ordered W0.4Mo0.6 (C2/m), +2% uniaxial strain parallel to [001]
functional: r²SCAN
lattice parameter a: 12.96 Å
cell length b: 4.441 Å
unit cell dimension c: 2.796 Å
D_calc: 13.67 g/cc
average distance from each atom to its closest neighbor: 2.728 Å
shortest Mo–neighbor distance in the first coordination shell: 2.726 Å

HfO6Pb2Ti (P4mm), P = 15 GPa
functional: GGA-PBE
lattice parameter a: 3.949 Å
unit cell dimension c: 8.020 Å
D_calc: 9.783 g/cc
average distance from each atom to its closest neighbor: 2.064 Å
shortest Hf–neighbor distance in the first coordination shell: 1.970 Å
d_max from Hf to its first coordination shell: 2.001 Å

wurtzite AsGa, biaxially strained by -0.75% in the (0001) plane
functional: GGA-PBEsol
lattice parameter a: 3.980 Å
unit cell dimension c: 6.631 Å
D_calc: 5.281 g/cc
average distance from each atom to its closest neighbor: 2.449 Å
shortest Ga–neighbor distance in the first coordination shell: 2.449 Å
d_max from Ga to its first coordination shell: 2.469 Å
experimental value: unstrained AsGa (P63mc): a = 3.989, c = 6.564 Å (powder); unstrained AsGa (cubic, F-43m): density = 5.31 g/cm³ (298 K)

F3In (R-3c)
functional: GGA-PBEsol
remark: doubtful
lattice parameter a: 5.345 Å
unit cell dimension c: 14.56 Å
experimental value: a = 5.419, c = 14.43 Å (VF3 type)

LaNi2P2 (I4/mmm)
functional: GGA-PBE
lattice parameter a: 4.009 Å
unit cell dimension c: 9.651 Å
D_calc: 6.812 g/cc
average distance from each atom to its closest neighbor: 2.470 Å
experimental value: a = 4.007, c = 9.632 Å (295 K, X-ray diffraction)

Ni4Si3SnV4 (P-43m)
functional: GGA-PBE
lattice parameter a: 5.587 Å
D_calc: 6.109 g/cc
average distance from each atom to its closest neighbor: 2.375 Å
shortest V–neighbor distance in the first coordination shell: 2.282 Å
d_max from V to its first coordination shell: 2.468 Å

Pt2Si (I4/mmm)
functional: GGA-PBEsol
lattice parameter a: 3.928 Å
unit cell dimension c: 5.951 Å
D_calc: 15.13 g/cc
average distance from each atom to its closest neighbor: 2.464 Å
shortest Pt–neighbor distance in the first coordination shell: 2.464 Å
d_max from Pt to its first coordination shell: 2.975 Å
experimental value: a = 3.933, c = 5.91 Å, density = 15.196 g/cm³ (α, ZrH2 type, at 34 at.% Si, X-ray density)

GeSi3TiV (C2), -1.2% uniaxial strain parallel to [100]
functional: GGA-PBE
lattice parameter a: 4.702 Å
cell length b: 8.252 Å
unit cell dimension c: 4.878 Å
D_calc: 5.117 g/cc
average distance from each atom to its closest neighbor: 2.525 Å
shortest Ti–neighbor distance in the first coordination shell: 2.539 Å

YNiSn2O7 (Cmme)
functional: PBE+U
lattice parameter a: 7.774 Å
cell length b: 13.66 Å
unit cell dimension c: 5.134 Å

Cu3In4 (I4/mmm)
functional: r²SCAN
lattice parameter a: 3.119 Å
unit cell dimension c: 27.63 Å
D_calc: 8.030 g/cc
average distance from each atom to its closest neighbor: 2.753 Å
shortest In–neighbor distance in the first coordination shell: 2.772 Å
d_max from In to its first coordination shell: 3.577 Å

CGe2Mn2Y (P4/mmm), non-spin-polarized
functional: GGA-PBE
lattice parameter a: 3.933 Å
unit cell dimension c: 5.406 Å
D_calc: 7.069 g/cc
average distance from each atom to its closest neighbor: 2.252 Å

BiO2Y2 (I4/mmm), biaxially strained by -0.75% in the (001) plane
functional: GGA-PBEsol
lattice parameter a: 3.808 Å
unit cell dimension c: 13.41 Å
D_calc: 7.151 g/cc
average distance from each atom to its closest neighbor: 2.463 Å
shortest Y–neighbor distance in the first coordination shell: 2.203 Å
d_max from Y to its first coordination shell: 2.203 Å
experimental value: unstrained BiO2Y2 (ThCr2Si2 type, I4/mmm): a = 3.872, c = 13.233 Å (polycrystal, nominal O content x = 1.2, reductive, powder XRD Rietveld)

Al2As3Ga4P3 (P-4m2)
functional: GGA-PBE
lattice parameter a: 3.977 Å
unit cell dimension c: 16.86 Å
D_calc: 4.053 g/cc
average distance from each atom to its closest neighbor: 2.418 Å

AgCuZr4 (C2/m), +0.75% uniaxial strain parallel to [010]
functional: r²SCAN
lattice parameter a: 11.90 Å
cell length b: 3.273 Å
unit cell dimension c: 6.526 Å
D_calc: 7.279 g/cc
average distance from each atom to its closest neighbor: 2.912 Å
shortest Zr–neighbor distance in the first coordination shell: 2.889 Å

ordered Sn0.125Si0.875 (Amm2), P = 1.5 GPa
functional: GGA-PBEsol
lattice parameter a: 3.910 Å
cell length b: 7.840 Å
unit cell dimension c: 11.10 Å
D_calc: 3.079 g/cc
average distance from each atom to its closest neighbor: 2.366 Å
Sn-site bond length averaged over the 4 nearest neighbours: 2.505 Å

ordered Sn0.25Si0.75O2 (Cmmm), ordered Cmm2 structure
functional: GGA-PBE
lattice parameter a: 6.290 Å
cell length b: 6.094 Å
unit cell dimension c: 5.704 Å
D_calc: 5.028 g/cc
average distance from each atom to its closest neighbor: 1.821 Å

HfS3TaTe (P3m1), P = 0.5 GPa
functional: r²SCAN+D3(BJ)
lattice parameter a: 3.546 Å
unit cell dimension c: 12.38 Å
D_calc: 7.184 g/cc
average distance from each atom to its closest neighbor: 2.552 Å
Ta-site bond length averaged over the 6 nearest neighbours: 2.501 Å

ordered W0.5Mo0.5N (P3m1), 12% unlike-species pairs, P3m1 ordering
functional: GGA-PBEsol
lattice parameter a: 2.833 Å
unit cell dimension c: 11.39 Å
D_calc: 12.91 g/cc
average distance from each atom to its closest neighbor: 2.145 Å

AgCu2Sn (F-43m)
functional: GGA-PBE
lattice parameter a: 6.412 Å
D_calc: 8.909 g/cc
average distance from each atom to its closest neighbor: 2.777 Å

epsilon-Ti2N (P42/mnm), -2.4% biaxial strain in the (001) plane
functional: r²SCAN
lattice parameter a: 4.824 Å
unit cell dimension c: 3.066 Å
D_calc: 5.108 g/cc
average distance from each atom to its closest neighbor: 2.021 Å
shortest Ti–neighbor distance in the first coordination shell: 2.021 Å
d_max from Ti to its first coordination shell: 2.070 Å
experimental value: unstrained Ti2N (P42/mnm): a = 4.945, c = 3.034 Å (diffraction), density = 4.91 g/cm³ (X-ray density)

TaNb3Se8 (C2/m), at 5 GPa
functional: GGA-PBEsol
lattice parameter a: 12.91 Å
cell length b: 6.662 Å
unit cell dimension c: 5.599 Å
D_calc: 7.525 g/cc
average distance from each atom to its closest neighbor: 2.529 Å
Se-site bond length averaged over the 3 nearest neighbours: 2.534 Å

MgNiZn (Imma), P = 9 GPa
functional: GGA-PBEsol
lattice parameter a: 4.790 Å
cell length b: 4.944 Å
unit cell dimension c: 6.626 Å
D_calc: 6.280 g/cc
average distance from each atom to its closest neighbor: 2.502 Å
shortest Ni–neighbor distance in the first coordination shell: 2.389 Å

CrFe4 (C2/m), +1.2% uniaxial strain along [001]
functional: GGA-PBEsol
remark: doubtful
lattice parameter a: 11.53 Å
cell length b: 3.946 Å
unit cell dimension c: 2.448 Å
D_calc: 8.299 g/cc
average distance from each atom to its closest neighbor: 2.418 Å
shortest Cr–neighbor distance in the first coordination shell: 2.420 Å

ordered InP0.5As0.5 (Pm), biaxially strained by +1% in the (001) plane
functional: GGA-PBEsol
lattice parameter a: 7.400 Å
cell length b: 4.273 Å
unit cell dimension c: 10.30 Å
D_calc: 5.131 g/cc
average distance from each atom to its closest neighbor: 2.582 Å
shortest In–neighbor distance in the first coordination shell: 2.551 Å